Y4Al2O9 (P21/c): calculated and measured properties

Volume. Calculations give 12.99 Å³/atom with DFT-LDA, 13.25 Å³/atom with HSEsol, 13.48 Å³/atom with r2SCAN+rVV10, 13.73 Å³/atom with MACE-MPA-0+D3(BJ) (machine-learned potential), 13.42 Å³/atom with GGA-PBEsol, 13.53 Å³/atom with PBE0, 13.54 Å³/atom with HSE06 hybrid DFT, 13.41 Å³/atom with r2SCAN0 and 13.58 Å³/atom with r2SCAN meta-GGA. Experiment gives 13.60 Å³/atom (293 K, diffraction).

Density. Calculations give 4.55 g/cm³ with r2SCAN+rVV10, 4.57 g/cm³ with r2SCAN0, 4.566 g/cm³ with GGA-PBEsol, 4.63 g/cm³ with HSEsol, 4.53 g/cm³ with PBE0, 4.51 g/cm³ with r2SCAN meta-GGA and 4.53 g/cm³ with HSE06 hybrid DFT. Experiment gives 4.497 g/cm³ (ceramic, 99.5% dense, spark plasma sintered at 1800 C, Archimedes).